Computed values

Crystal	Symmetry	System	Method	Remark	Calculated band gap [eV]	measured
cyclododecasulfur (sulphur)	-	-	HSE	-	3.12	S (native sulfur, Fddd): band gap 2.6 eV (approximate)
Ti2Al2C3O	P-3m1, trigonal	-	r²SCAN	-	0.00	-
HfMnNiZn2Ge4	P3m1, trigonal	-	r²SCAN	-	0.00	-
InIrO	P-1, triclinic	-	r²SCAN	-	0.00	-
BaFeN2	Cmce, orthorhombic	-	HSE	-	1.45	-
Sr3SnOS4	Pca21	no spin	r²SCAN	-	2.74	-
CaMnFeHfO6	P2_1, monoclinic	-	HSE	-	2.25	-
Ba2LaTc2O6N	I4/mmm	-	HSE	-	2.09	-
chalcopyrite magnesium silicon nitride	-	-	r²SCAN	-	4.04	MgSiN2 (wurtzite-type superstructure, orthorhombic, Pna21): band gap 5.6 eV (powder, X-ray absorption and emission spectroscopy)
cuprous aluminate	Pna2_1, orthorhombic	-	r²SCAN	-	0.79	-
Cu2NiIn	Pmmn	-	r²SCAN	-	0.00	-
TiSiOF6	P2_1, monoclinic	-	r2SCAN+rVV10	-	4.45	-
Ca3TbAlTi3O12	Ibca	-	B3LYP	4f levels left out	4.40	-
SrW2O7	Cmc2_1, orthorhombic	-	r²SCAN	-	2.17	-
Ca2Tc3O8	C2/m	-	HSE	-	3.12	-
LaGeNbSe5	Pnma, orthorhombic	-	r2SCAN+rVV10	-	0.47	-